Relaxed structures from a DFT study of Ir on Si's site in ZrSiO4 (I41/amd)

They can include metastable forms and reference structures, such as a clean host or a free molecule. Learned potentials proposed many of the starting structures, and made any amorphous part.

A periodic cell (IrO168Si41Zr42, charge -4, atomic moments summing to 0.9 μB), relaxed in r2SCAN:
252
Lattice="-13.2452 0 5.988 -6.6226 -13.2452 0 3.3113 3.3113 14.9701" pbc="T T T"
O -4.524 -8.281 0.338
Si -3.311 -4.927 0.767
O -6.461 -12.907 1.006
O -6.756 -10.346 1.107
O -3.317 -6.169 1.823
O -3.273 -3.727 1.855
O -8.992 -12.557 2.109
Si -6.632 -4.977 2.242
Zr -3.304 -1.461 2.171
O -7.865 -8.278 2.704
O -5.405 -8.293 2.697
O -5.406 -1.719 2.669
O -1.211 -1.703 2.668
Ir -7.251 -11.863 2.752
O -12.043 -11.645 3.34
O -7.846 -4.97 3.328
O -5.411 -4.951 3.32
O -5.377 -11.5 3.452
Zr -9.933 -4.982 3.738
Zr -3.313 -4.91 3.727
Si -6.611 -1.675 3.746
Zr -9.77 -11.539 3.801
Si -6.632 -8.284 3.758
O -9.928 -9.462 4.188
O -9.948 -7.036 4.189
O -3.315 -7.025 4.184
O -9.915 -2.887 4.162
O -3.322 -2.882 4.212
O -3.363 -0.417 4.176
O -13.237 -9.491 4.825
O -13.24 -7.056 4.825
O -6.623 -7.033 4.809
O -6.622 -2.883 4.834
O -6.615 -0.456 4.824
O -6.606 -9.429 4.906
O 0.034 -0.49 4.868
Zr -13.22 -11.598 5.227
Zr -6.565 -11.558 5.221
Zr -6.62 -4.97 5.24
Si -9.925 -1.67 5.238
Si -3.328 -1.642 5.235
Si -9.934 -8.247 5.257
Zr -13.25 -4.957 5.259
O -17.746 -11.541 5.65
O -15.322 -11.596 5.693
O -11.157 -11.564 5.715
O -8.69 -11.561 5.712
O -11.151 -4.962 5.673
O -8.71 -4.962 5.678
O -4.538 -4.964 5.682
O -2.089 -4.964 5.681
O -15.331 -8.265 6.318
O -11.154 -8.271 6.331
O -4.513 -8.251 6.347
O -8.72 -8.246 6.337
O -11.135 -1.706 6.307
O -8.706 -1.653 6.312
O -4.535 -1.643 6.333
O -2.106 -1.631 6.317
Zr -13.251 -8.285 6.747
Si -9.933 -4.956 6.745
Si -3.313 -4.962 6.743
Zr -13.249 -1.588 6.694
Zr -6.627 -1.65 6.743
Si -16.562 -11.572 6.753
Si -9.927 -11.575 6.757
Zr -6.616 -8.278 6.756
O -13.238 -3.771 7.15
O -13.252 -10.365 7.176
O -6.627 -10.333 7.233
O -13.243 -6.204 7.178
O -6.623 -6.181 7.172
O -6.627 -3.741 7.178
O -6.622 0.432 7.172
O -0.001 0.417 7.208
O -9.921 -10.359 7.838
O -16.541 -10.346 7.818
O -9.939 -6.177 7.818
O -3.308 -6.177 7.825
O -9.92 -3.744 7.824
O -3.313 -3.742 7.815
O -9.954 0.441 7.811
O -3.303 0.447 7.831
Si -13.265 -11.59 8.244
Zr -9.932 -8.272 8.247
Si -13.244 -4.967 8.234
Si -6.625 -4.964 8.242
Zr -9.955 -1.63 8.236
Zr -3.314 -1.648 8.234
Si 0.004 1.656 8.245
Zr -16.576 -8.266 8.253
Zr -3.309 -8.272 8.269
O -14.468 -8.267 8.67
O -12.026 -8.283 8.673
O -7.847 -8.261 8.686
O -5.4 -8.266 8.686
O -12.002 -1.685 8.679
O -7.847 -1.652 8.666
O -5.405 -1.661 8.671
O -1.228 -1.678 8.662
O -14.47 -11.593 9.323
O -12.025 -11.589 9.303
O -14.453 -4.982 9.32
O -12.021 -4.97 9.308
O -7.844 -4.971 9.315
O -5.402 -4.964 9.308
O -1.217 1.65 9.325
O 1.232 1.652 9.31
Zr -16.68 -11.563 9.75
Si -13.25 -8.276 9.741
Zr -9.936 -4.956 9.737
Zr -3.309 -4.969 9.74
Si -13.242 -1.662 9.724
Si -6.629 -1.658 9.737
Si -0.004 -1.671 9.727
Zr -3.312 1.657 9.744
Si -6.623 -8.279 9.757
O -16.538 -9.462 10.181
O -9.935 -9.494 10.162
O -9.952 -7.054 10.161
O -3.316 -7.058 10.18
O -9.922 -2.877 10.175
O -3.302 -2.875 10.156
O -9.934 -0.435 10.17
O -3.326 -0.44 10.162
O -13.246 -9.492 10.815
O -6.625 -9.509 10.811
O -13.237 -7.057 10.813
O -6.626 -7.049 10.809
O -13.245 -2.894 10.802
O -6.634 -2.88 10.805
O -6.614 -0.441 10.811
O -0.008 -0.449 10.785
Zr -13.258 -11.588 11.218
Si -9.94 -8.276 11.234
Si -16.549 -8.244 11.246
Zr -13.253 -4.961 11.23
Zr -6.616 -4.977 11.24
Si -3.311 -1.661 11.235
Si -9.929 -1.648 11.237
Zr 0.005 1.651 11.226
Si -3.32 -8.275 11.278
O -2.086 -4.953 11.646
O -4.521 -4.943 11.637
O 2.103 1.637 11.618
O -17.727 -11.576 11.741
O -15.288 -11.579 11.7
O -11.157 -4.96 11.654
O -8.719 -4.975 11.664
O -2.102 1.603 11.652
O -4.532 1.691 11.65
O -15.327 -8.253 12.321
O -11.155 -8.285 12.306
O -8.716 -8.273 12.283
O -4.556 -8.272 12.317
O -11.139 -1.661 12.322
O -4.538 -1.681 12.293
O -2.088 -1.651 12.3
O -8.707 -1.648 12.309
Zr -13.235 -8.278 12.746
Si -9.942 -4.966 12.731
Si -3.307 -4.959 12.725
Zr -6.614 -1.658 12.734
Zr 0.002 -1.663 12.725
Zr -13.249 -1.642 12.718
Si -3.318 1.637 12.731
Zr -6.627 -8.284 12.793
Si -9.876 1.664 12.767
O -6.584 -6.159 13.12
O 0.11 0.409 13.078
O -13.217 -10.368 13.168
O -6.735 -10.421 13.151
O -13.245 -6.181 13.155
O -13.244 -3.745 13.156
O -6.631 -3.743 13.156
O -6.596 0.43 13.159
O -16.507 -10.36 13.841
O -9.869 -10.385 13.804
O -9.974 -6.181 13.802
O -3.305 -6.19 13.759
O -9.934 -3.744 13.799
O -3.313 -3.736 13.781
O -9.888 0.438 13.834
O -3.401 0.403 13.77
Zr -9.889 -8.274 14.237
Si -13.243 -4.963 14.227
Si -6.631 -4.973 14.222
Zr -9.933 -1.658 14.233
Si -6.583 1.649 14.232
Si -0.041 1.581 14.202
Zr -3.312 -1.677 14.252
Zr -3.354 -8.295 14.377
O -5.498 -8.403 14.643
O -12.039 -8.246 14.636
O -7.855 -8.067 14.576
O -5.415 -1.686 14.645
O -1.211 -1.656 14.646
O -14.467 -8.275 14.669
O -12.023 -1.676 14.654
O -7.845 -1.668 14.657
O -1.273 1.193 15.161
O -14.464 -4.97 15.295
O -12.028 -4.961 15.304
O -7.867 -4.967 15.274
O -5.432 -4.977 15.307
O -7.81 1.65 15.298
O -5.369 1.645 15.306
O 1.185 1.686 15.262
Si -13.235 -8.277 15.731
Zr -3.324 -5.1 15.726
Zr -9.931 -4.984 15.727
Si -6.624 -1.689 15.729
Zr -9.916 1.659 15.733
Zr -3.226 1.673 15.722
Si -6.699 -8.491 15.806
O -7.565 -9.872 16.126
O -10.123 -9.479 16.139
O -9.932 -2.887 16.146
O -3.357 -0.443 16.143
O -16.56 -9.491 16.174
O -9.933 -7.054 16.17
O -3.313 -2.883 16.15
O -9.938 -0.451 16.151
O -13.237 -9.502 16.794
O -13.238 -7.053 16.798
O -6.782 -7.119 16.79
O -13.25 -2.887 16.792
O -6.635 -2.906 16.799
O -6.617 -0.458 16.79
Si -9.947 -8.292 17.236
Zr -6.622 -5.059 17.203
Zr -13.242 -4.976 17.229
Si -9.935 -1.671 17.222
Zr -6.59 1.65 17.209
O -8.714 -4.956 17.646
O -8.699 1.613 17.618
O -11.151 -4.96 17.653
O -4.528 1.644 17.661
O -15.318 -8.273 18.288
O -11.168 -8.251 18.317
O -11.157 -1.688 18.286
O -8.715 -1.664 18.291
Zr -13.267 -8.279 18.744
Si -9.927 -4.962 18.722
Si -9.928 1.631 18.685
O -13.232 -6.174 19.14
O -13.247 -3.75 19.145
O -6.623 2.863 19.139
O -9.938 2.863 19.7
O -9.939 0.409 19.75
Si -13.246 -4.965 20.225
O -12.029 -1.65 20.64

A periodic cell (IrO168Si41Zr42, charge +1), relaxed in r2SCAN:
252
Lattice="-13.2452 0 5.988 -6.6226 -13.2452 0 3.3113 3.3113 14.9701" pbc="T T T"
O -4.537 -8.26 0.314
Si -3.309 -4.967 0.747
O -6.629 -12.863 0.936
O -6.628 -10.311 0.933
O -9.89 -12.799 1.832
O -3.319 -6.187 1.819
O -3.301 -3.746 1.821
Ir -6.628 -11.584 2.242
Zr -3.308 -1.656 2.248
Si -6.621 -4.933 2.252
O -7.834 -8.321 2.658
O -5.415 -8.321 2.657
O -5.396 -1.641 2.675
O -1.207 -1.612 2.662
O -12.058 -11.588 3.316
O -7.84 -4.954 3.319
O -5.4 -4.95 3.317
O -7.897 -11.595 3.558
Si -6.624 -8.293 3.748
Zr -9.932 -4.969 3.743
Zr -3.311 -4.965 3.742
Si -6.618 -1.65 3.745
Zr -10.031 -11.589 3.778
O -9.949 -9.503 4.176
O -9.924 -7.065 4.163
O -3.326 -7.063 4.16
O -9.925 -2.878 4.166
O -3.297 -2.868 4.163
O -3.325 -0.43 4.177
O -13.252 -9.514 4.814
O -6.624 -9.501 4.841
O -13.247 -7.08 4.813
O -6.624 -7.059 4.802
O -6.62 -2.871 4.815
O -6.625 -0.432 4.819
O 0.001 -0.436 4.847
Si -9.936 -8.278 5.244
Zr -13.244 -5.008 5.23
Zr -6.624 -4.962 5.236
Si -9.931 -1.657 5.236
Si -3.31 -1.655 5.245
Zr -13.28 -11.596 5.255
Zr -6.623 -11.591 5.386
O -17.792 -11.59 5.635
O -15.355 -11.591 5.681
O -11.183 -11.588 5.681
O -8.739 -11.586 5.715
O -11.156 -4.976 5.663
O -8.716 -4.967 5.663
O -4.532 -4.96 5.658
O -2.092 -4.962 5.657
O -15.345 -8.296 6.314
O -11.158 -8.277 6.314
O -8.716 -8.281 6.316
O -4.534 -8.283 6.311
O -11.155 -1.673 6.305
O -4.531 -1.659 6.314
O -2.09 -1.65 6.317
O -8.718 -1.643 6.316
Si -16.59 -11.591 6.734
Zr -13.247 -8.294 6.738
Zr -6.627 -8.263 6.742
Si -9.936 -4.968 6.736
Si -3.312 -4.961 6.729
Zr -13.24 -1.755 6.707
Zr -6.621 -1.66 6.738
Si -9.966 -11.586 6.764
O -13.245 -10.377 7.166
O -6.622 -10.368 7.206
O -13.249 -6.212 7.16
O -6.625 -6.183 7.153
O -13.243 -3.783 7.167
O -6.629 -3.747 7.156
O -6.622 0.431 7.167
O 0.002 0.435 7.208
O -16.615 -10.38 7.82
O -9.957 -10.365 7.829
O -9.934 -6.185 7.81
O -3.312 -6.182 7.796
O -9.943 -3.746 7.807
O -3.311 -3.743 7.804
O -9.988 0.444 7.821
O -3.334 0.437 7.827
Si -13.222 -11.595 8.236
Zr -16.558 -8.276 8.231
Zr -9.938 -8.274 8.24
Zr -3.311 -8.276 8.217
Si -13.245 -5.003 8.24
Si -6.627 -4.965 8.229
Zr -9.931 -1.659 8.235
Zr -3.312 -1.651 8.237
Si 0.006 1.656 8.28
O -12.034 -1.612 8.648
O -14.471 -8.294 8.66
O -12.031 -8.285 8.66
O -7.845 -8.273 8.658
O -5.405 -8.273 8.655
O -7.845 -1.651 8.66
O -5.405 -1.656 8.657
O -1.216 -1.658 8.659
O -14.442 -11.592 9.305
O -12.014 -11.591 9.315
O -14.467 -4.986 9.304
O -12.026 -4.985 9.307
O -7.846 -4.965 9.301
O -5.406 -4.966 9.296
O -1.22 1.656 9.332
O 1.235 1.656 9.326
O -18.601 -11.596 9.544
Zr -9.928 -11.584 9.744
Si -13.25 -8.286 9.732
Si -6.625 -8.277 9.729
Zr -9.934 -4.966 9.731
Zr -3.312 -4.953 9.712
Si -6.623 -1.652 9.731
Si 0.003 -1.656 9.732
Si -13.243 -1.641 9.74
Zr -16.466 -11.592 9.766
O -3.315 -7.048 10.126
O -3.311 -2.863 10.148
O -16.546 -9.503 10.161
O -9.931 -9.492 10.163
O -9.936 -7.055 10.157
O -9.945 -2.87 10.151
O -9.917 -0.433 10.164
O -3.306 -0.427 10.158
O -13.244 -9.504 10.806
O -6.626 -9.496 10.803
O -13.25 -7.064 10.802
O -6.629 -7.056 10.801
O -13.243 -2.877 10.79
O -6.625 -2.872 10.802
O -6.62 -0.432 10.803
O 0.005 -0.436 10.806
Si -16.559 -8.278 11.226
Si -9.937 -8.271 11.231
Si -3.319 -8.275 11.176
Zr -13.244 -4.974 11.224
Zr -6.625 -4.962 11.22
Si -9.931 -1.657 11.232
Si -3.308 -1.648 11.226
Zr -6.589 1.654 11.241
Zr 0.01 1.654 11.241
O -8.715 -4.964 11.648
O -4.533 -4.935 11.629
O -2.09 -4.936 11.629
O 2.1 1.624 11.644
O -17.752 -11.595 11.702
O -15.306 -11.595 11.664
O -11.154 -4.965 11.651
O -4.515 1.665 11.66
O -2.08 1.667 11.663
O -15.338 -8.274 12.296
O -11.155 -8.273 12.303
O -8.718 -8.271 12.305
O -4.538 -8.276 12.252
O -11.151 -1.653 12.305
O -8.71 -1.661 12.303
O -4.527 -1.642 12.299
O -2.089 -1.645 12.299
Zr -13.246 -8.278 12.724
Zr -6.641 -8.275 12.718
Si -9.933 -4.966 12.721
Si -3.312 -4.93 12.694
Zr -13.243 -1.672 12.732
Zr -6.62 -1.657 12.724
Zr 0.003 -1.658 12.723
Si -9.898 1.65 12.747
Si -3.296 1.673 12.732
O -13.243 -6.187 13.143
O -6.618 -6.186 13.143
O -13.243 -3.75 13.142
O -6.624 -3.746 13.144
O -13.229 -10.371 13.153
O -6.61 -10.369 13.15
O -6.604 0.435 13.152
O 0.002 0.435 13.152
O -3.313 -6.16 13.741
O -16.525 -10.372 13.806
O -9.924 -10.356 13.803
O -9.93 -6.185 13.795
O -9.93 -3.749 13.796
O -3.31 -3.716 13.78
O -9.901 0.429 13.814
O -3.3 0.453 13.801
Zr -3.321 -8.277 14.073
Zr -9.94 -8.269 14.225
Si -13.243 -4.97 14.216
Si -6.622 -4.966 14.215
Zr -9.927 -1.665 14.225
Zr -3.307 -1.618 14.211
Si -6.607 1.655 14.225
Si 0.007 1.655 14.222
O -14.466 -8.277 14.639
O -12.027 -8.275 14.646
O -5.403 -8.277 14.617
O -12.022 -1.661 14.648
O -7.834 -1.663 14.646
O -5.393 -1.654 14.647
O -1.219 -1.649 14.646
O -7.844 -8.275 14.659
O -14.464 -4.965 15.284
O -12.024 -4.966 15.289
O -7.835 -4.979 15.296
O -5.398 -4.95 15.284
O 1.23 1.637 15.29
O -7.826 1.651 15.296
O -5.389 1.656 15.298
O -1.208 1.671 15.301
Si -13.25 -8.279 15.714
Si -6.609 -8.278 15.713
Zr -9.934 -4.968 15.713
Zr -3.313 -4.865 15.681
Si -6.614 -1.659 15.718
Zr -9.915 1.642 15.719
Zr -3.304 1.672 15.724
O -16.558 -9.506 16.121
O -9.948 -9.492 16.147
O -9.949 -7.055 16.145
O -9.928 -2.887 16.141
O -3.309 -2.84 16.147
O -9.929 -0.451 16.144
O -3.306 -0.412 16.144
O -13.248 -9.498 16.788
O -13.251 -7.059 16.787
O -6.577 -7.069 16.803
O -13.243 -2.875 16.792
O -6.609 -2.88 16.79
O -6.617 -0.441 16.793
Si -9.966 -8.273 17.212
Zr -13.244 -4.965 17.207
Zr -6.624 -4.966 17.215
Si -9.93 -1.67 17.215
Zr -6.61 1.652 17.213
O -11.153 -4.976 17.636
O -8.712 -4.983 17.64
O -8.703 1.624 17.626
O -4.524 1.662 17.643
O -15.344 -8.276 18.239
O -11.174 -8.278 18.294
O -11.149 -1.672 18.288
O -8.71 -1.677 18.287
Zr -13.25 -8.279 18.703
Si -9.935 -4.986 18.708
Si -9.923 1.618 18.694
O -13.256 -6.188 19.132
O -13.239 -3.747 19.133
O -6.628 2.875 19.134
O -9.927 2.85 19.737
O -9.924 0.401 19.776
Si -13.247 -4.968 20.203
O -12.021 -1.662 20.635

A periodic cell (IrO64Si15Zr16, charge -2, atomic moments summing to 0.9 μB), relaxed in r2SCAN with forces of up to 0.11 eV/Å left:
96
Lattice="6.6226 -6.6226 5.988 6.6226 6.6226 5.988 -6.6226 -6.6226 5.988" pbc="T T T"
O 1.184 -1.614 2.636
O -1.252 -1.641 2.722
Si 0.001 -1.64 3.75
Zr 3.244 1.683 3.811
O 3.265 -2.842 4.149
O 3.286 -0.422 4.205
O 0.001 -2.896 4.797
O 0.148 -0.497 4.892
Zr -0.006 -4.977 5.254
Si 3.316 -1.656 5.252
O -4.484 -5.13 5.612
O 4.468 -4.805 5.61
O -2.086 -4.992 5.712
O 2.073 -4.968 5.712
O 4.544 1.658 5.698
O 2.114 1.589 5.808
O 4.546 -1.684 6.304
O 2.127 -1.709 6.351
Zr 0.024 -1.679 6.729
Zr 6.652 -1.726 6.699
Zr 6.585 5.005 6.691
O 6.153 -6.258 6.794
Si -3.344 -4.982 6.756
Si 3.332 -4.969 6.756
O 7.048 -3.713 6.827
Si 3.358 1.626 6.804
O -0.005 -6.191 7.163
O -0.007 -3.765 7.163
O 6.624 0.417 7.185
O 6.606 2.869 7.184
O 3.33 -6.225 7.782
O -3.336 -3.727 7.782
O -3.385 -6.163 7.87
O 3.359 -3.789 7.872
O 3.39 0.395 7.856
O 3.341 2.85 7.869
Zr -3.351 -8.251 8.249
Zr 3.301 -8.295 8.246
Si -0.008 -4.978 8.25
Ir 6.614 -5.011 8.239
Zr 3.343 -1.702 8.246
Si 6.616 1.644 8.245
O 1.2 -8.26 8.631
O -1.253 -8.198 8.639
O 1.247 -1.762 8.634
O -1.208 -1.696 8.629
O 5.43 -1.736 8.626
O 7.865 -1.684 8.712
O -1.233 -4.971 9.31
O 1.218 -4.988 9.311
O 5.404 1.643 9.332
O 7.829 1.65 9.331
Si -0.025 -8.238 9.695
O 5.348 -5.398 9.675
O 7.886 -4.544 9.676
Si 0.019 -1.721 9.69
Si 6.612 -1.694 9.741
Zr 3.354 -5.009 9.798
Zr 3.317 1.617 9.765
Zr 9.915 1.677 9.766
O 3.348 -0.488 10.139
O 3.286 -9.531 10.205
O 3.227 -7.099 10.153
O 3.328 -2.908 10.196
O 10.006 -2.851 10.151
O 9.96 -0.419 10.208
O -0.073 -9.481 10.692
O 0.078 -0.478 10.685
O 0.01 -7.051 10.799
O -0.018 -2.908 10.795
O 6.604 -0.434 10.782
O 6.464 -2.832 10.886
Zr -0.011 -11.602 11.204
Si 3.309 -8.288 11.242
Zr -0.009 -4.981 11.243
Si 3.299 -1.673 11.242
Si 9.928 -1.664 11.243
Zr 6.622 -4.973 11.28
O 2.064 -4.981 11.686
O 4.496 -4.933 11.791
O 4.55 -8.255 12.282
O 2.118 -8.211 12.329
O 11.117 -1.756 12.33
O 8.684 -1.69 12.28
O 2.068 -1.647 12.292
O 4.486 -1.619 12.343
Zr 6.589 -1.653 12.719
Si 3.253 -4.959 12.79
O 6.629 -6.217 13.193
O 6.605 -3.739 13.195
O 3.23 -3.727 13.842
O 3.261 -6.182 13.857
Zr 3.313 -8.281 14.237
Si 6.617 -4.979 14.237
O 5.378 -4.983 15.279
O 7.857 -4.975 15.278

A periodic cell (IrO64Si15Zr16, charge -2, atomic moments summing to 0.9 μB), relaxed in r2SCAN with forces of up to 0.20 eV/Å left:
96
Lattice="6.6226 -6.6226 5.988 6.6226 6.6226 5.988 -6.6226 -6.6226 5.988" pbc="T T T"
O 0.439 0.29 0.787
O -1.22 -1.661 2.646
O 1.236 -1.669 2.675
Si 0.001 -1.626 3.717
Zr 3.185 1.657 3.738
O 3.313 -0.436 4.147
O 3.318 -2.875 4.182
O -0.004 -2.859 4.79
O -0.056 -0.436 4.823
Zr 0.003 -4.948 5.236
Si 3.306 -1.64 5.231
O -4.461 -4.843 5.572
O -2.069 -4.953 5.681
O 2.099 -4.981 5.689
O 4.534 -4.99 5.654
O 2.079 1.674 5.719
O 4.517 1.658 5.665
O 2.076 -1.623 6.285
O 4.51 -1.634 6.312
Zr 6.643 4.971 6.649
Si -3.325 -4.949 6.72
Si 3.337 -4.937 6.746
Zr 6.607 -1.778 6.71
Zr -0.016 -1.644 6.705
Si 3.315 1.666 6.746
O 6.584 -3.737 6.969
O -0.008 -6.17 7.145
O -0.005 -3.742 7.142
O 6.604 0.408 7.172
O 6.624 2.852 7.153
O -3.361 -6.193 7.76
O 3.454 -6.148 7.829
O -3.357 -3.748 7.807
O 3.277 -3.708 7.79
O 3.323 0.448 7.819
O 3.33 2.896 7.807
Zr -3.324 -8.274 8.224
Zr 3.324 -8.26 8.226
Si -0.034 -4.955 8.23
Zr 3.302 -1.648 8.231
Si 6.621 1.636 8.223
Ir 6.206 -5.421 8.283
O -1.227 -8.242 8.622
O 1.229 -8.216 8.633
O -1.254 -1.74 8.602
O 1.199 -1.682 8.604
O 7.829 -1.68 8.645
O 5.377 -1.682 8.695
O -1.268 -4.968 9.278
O 1.19 -4.968 9.292
O 5.403 1.671 9.305
O 7.831 1.663 9.318
O 7.802 -5.003 9.449
Si -0.005 -8.242 9.691
O 5.243 -4.448 9.698
Si -0.03 -1.707 9.662
Si 6.626 -1.654 9.729
Zr 3.32 1.682 9.722
Zr 3.31 -4.925 9.815
Zr 9.934 1.654 9.753
O 3.333 -9.463 10.122
O 3.197 -2.829 10.14
O 9.933 -0.439 10.148
O 3.313 -7.04 10.152
O 9.911 -2.87 10.164
O 3.292 -0.403 10.172
O -0.077 -0.459 10.649
O 0.009 -9.488 10.698
O -0.021 -7.048 10.778
O -0.004 -2.903 10.763
O 6.617 -0.398 10.77
O 6.752 -2.786 10.882
Zr 0.046 -11.59 11.223
Si 3.302 -8.263 11.214
Zr -0.044 -4.996 11.223
Zr 6.583 -4.909 11.22
Si 3.305 -1.641 11.219
Si 9.937 -1.647 11.223
O 2.05 -4.957 11.675
O 4.485 -5.034 11.8
O 2.084 -8.275 12.276
O 4.51 -8.277 12.291
O 2.122 -1.742 12.305
O 4.544 -1.66 12.264
O 11.16 -1.65 12.283
O 8.743 -1.589 12.321
Zr 6.636 -1.627 12.714
Si 3.235 -4.983 12.785
O 6.608 -6.197 13.165
O 6.615 -3.723 13.169
O 3.207 -6.204 13.845
O 3.261 -3.753 13.84
Zr 3.279 -8.293 14.213
Si 6.607 -4.965 14.215
O 5.372 -4.961 15.262
O 7.849 -4.961 15.259

A periodic cell (IrO64Si15Zr16, charge -2, atomic moments summing to 0.9 μB), relaxed in r2SCAN with forces of up to 0.11 eV/Å left:
96
Lattice="6.6226 -6.6226 5.988 6.6226 6.6226 5.988 -6.6226 -6.6226 5.988" pbc="T T T"
O -1.216 -1.578 2.663
O 1.228 -1.643 2.696
Si -0.003 -1.615 3.743
Zr 3.17 1.65 3.783
O 3.315 -2.876 4.191
O 3.322 -0.443 4.185
O -0.02 -2.855 4.803
O -0.053 -0.429 4.846
Zr 0.002 -4.95 5.256
Si 3.309 -1.654 5.255
O -4.471 -4.929 5.595
O -2.076 -4.957 5.71
O 2.09 -4.96 5.699
O 4.509 -4.99 5.66
O 4.526 1.651 5.7
O 2.09 1.672 5.796
O 4.517 -1.662 6.336
O 2.08 -1.639 6.31
Si -3.334 -4.966 6.749
Zr 6.618 -1.72 6.721
Zr -0.015 -1.647 6.725
Zr 6.639 5.007 6.688
Si 3.328 -4.962 6.778
Si 3.338 1.658 6.795
O 6.885 -6.268 6.853
O 6.702 -3.739 6.92
O -0.007 -6.17 7.166
O -0.013 -3.742 7.162
O 6.597 0.418 7.199
O 6.606 2.871 7.184
O -3.355 -6.2 7.798
O 3.256 -6.188 7.842
O -3.376 -3.749 7.818
O 3.259 -3.728 7.828
O 3.347 0.431 7.855
O 3.357 2.887 7.852
Zr 3.315 -8.262 8.248
Ir 6.12 -5.077 8.231
Si 6.613 1.652 8.248
Zr -3.327 -8.273 8.251
Si -0.045 -4.954 8.25
Zr 3.301 -1.667 8.256
O -1.232 -8.229 8.642
O -1.248 -1.722 8.634
O 1.202 -1.698 8.62
O 1.219 -8.232 8.656
O 5.388 -1.721 8.701
O 7.828 -1.68 8.661
O -1.27 -4.966 9.302
O 1.167 -4.951 9.327
O 5.402 1.667 9.335
O 7.824 1.672 9.338
O 7.841 -5 9.543
Si -0.013 -8.243 9.712
Si -0.017 -1.713 9.687
Si 6.627 -1.665 9.75
Zr 3.259 -4.955 9.833
O 5.214 -4.487 9.788
Zr 3.325 1.666 9.755
Zr 9.918 1.65 9.778
O 3.332 -9.477 10.162
O 3.306 -7.054 10.175
O 9.923 -2.873 10.183
O 3.178 -2.847 10.176
O 3.316 -0.427 10.182
O 9.918 -0.445 10.181
O -0.012 -9.485 10.72
O -0.018 -0.465 10.678
O -0.016 -7.049 10.808
O -0.009 -2.899 10.792
O 6.61 -0.405 10.787
O 6.738 -2.798 10.902
Zr 0.035 -11.612 11.208
Si 3.307 -8.27 11.243
Zr -0.055 -4.975 11.243
Si 9.931 -1.658 11.25
Si 3.299 -1.65 11.245
Zr 6.619 -4.924 11.277
O 2.041 -4.971 11.702
O 4.489 -5.097 11.84
O 2.084 -8.261 12.298
O 4.512 -8.279 12.322
O 2.107 -1.689 12.33
O 4.536 -1.676 12.291
O 8.729 -1.638 12.338
O 11.154 -1.646 12.309
Zr 6.63 -1.63 12.733
Si 3.236 -4.999 12.809
O 6.628 -6.204 13.192
O 6.601 -3.725 13.196
O 3.255 -3.755 13.849
O 3.185 -6.21 13.882
Zr 3.282 -8.301 14.245
Si 6.606 -4.968 14.237
O 5.369 -4.982 15.279
O 7.852 -4.958 15.275

A periodic cell (IrO64Si15Zr16, atomic moments summing to 0.9 μB), relaxed in r2SCAN with forces of up to 0.17 eV/Å left:
96
Lattice="6.6226 -6.6226 5.988 6.6226 6.6226 5.988 -6.6226 -6.6226 5.988" pbc="T T T"
O 0.427 0.36 0.925
O -1.198 -1.547 2.642
O 1.234 -1.685 2.674
Si 0.009 -1.639 3.733
Zr 3.176 1.656 3.724
O 3.372 -2.902 4.173
O 3.292 -0.447 4.159
O -0.005 -2.885 4.783
O -0.01 -0.452 4.843
Zr 0.026 -4.967 5.243
Si 3.319 -1.669 5.23
O -4.42 -4.967 5.537
O 2.291 -4.967 5.618
O 4.471 1.656 5.634
O -2.033 -4.967 5.686
O 2.037 1.657 5.705
O 4.881 -4.967 6.26
O 2.095 -1.667 6.296
O 4.532 -1.681 6.311
Si -3.294 -4.967 6.713
Zr 0.001 -1.66 6.719
Zr 6.639 -1.644 6.687
Si 3.28 1.656 6.734
Zr 6.639 4.956 6.687
Si 3.361 -4.967 6.84
O 7.05 -3.671 6.913
O 0.024 -6.176 7.133
O 0.025 -3.757 7.134
O 6.571 0.435 7.16
O 6.571 2.877 7.16
O -3.365 -6.183 7.784
O -3.365 -3.751 7.785
O 3.324 0.432 7.798
O 3.325 2.88 7.799
O 3.19 -6.191 7.881
O 3.191 -3.743 7.881
Ir 6.3 -4.966 8.068
Zr -3.319 -8.26 8.223
Zr 3.308 -8.266 8.232
Si -0.07 -4.967 8.218
Zr 3.309 -1.668 8.232
Si 6.597 1.656 8.221
O 1.215 -8.26 8.631
O -1.231 -8.22 8.622
O 5.425 -1.765 8.629
O -1.23 -1.714 8.622
O 1.216 -1.673 8.631
O 7.857 -1.625 8.662
O -1.314 -4.967 9.255
O 1.106 -4.967 9.334
O 5.409 1.655 9.32
O 7.824 1.656 9.293
O 7.724 -4.967 9.44
O 5.21 -4.969 9.562
Si -0.013 -8.25 9.689
Si -0.013 -1.684 9.69
Si 6.632 -1.673 9.72
Zr 3.346 1.656 9.695
Zr 9.884 1.656 9.664
Zr 3.148 -4.967 9.811
O 3.34 -9.489 10.132
O 9.916 -2.863 10.146
O 3.341 -0.444 10.132
O 3.294 -7.057 10.168
O 3.294 -2.876 10.167
O 9.996 -0.409 10.162
O -0.019 -9.483 10.719
O -0.019 -0.451 10.719
O -0.022 -7.046 10.783
O -0.022 -2.888 10.783
O 6.612 -2.859 10.83
O 6.618 -0.426 10.771
Zr 0.133 -11.59 11.159
Si 3.321 -8.281 11.22
Zr -0.103 -4.967 11.212
Si 3.321 -1.653 11.219
Si 9.942 -1.642 11.219
Zr 6.561 -4.967 11.272
O 1.996 -4.966 11.687
O 4.455 -4.966 11.733
O 4.531 -8.301 12.296
O 2.101 -8.233 12.281
O 2.101 -1.702 12.281
O 4.53 -1.633 12.296
O 8.717 -1.645 12.284
O 11.155 -1.629 12.3
Si 3.225 -4.967 12.747
Zr 6.624 -1.651 12.707
O 6.551 -6.196 13.181
O 6.552 -3.737 13.181
O 3.24 -6.188 13.813
O 3.24 -3.746 13.813
Zr 3.304 -8.296 14.211
Si 6.567 -4.967 14.235
O 7.843 -4.967 15.239
O 5.368 -4.967 15.354
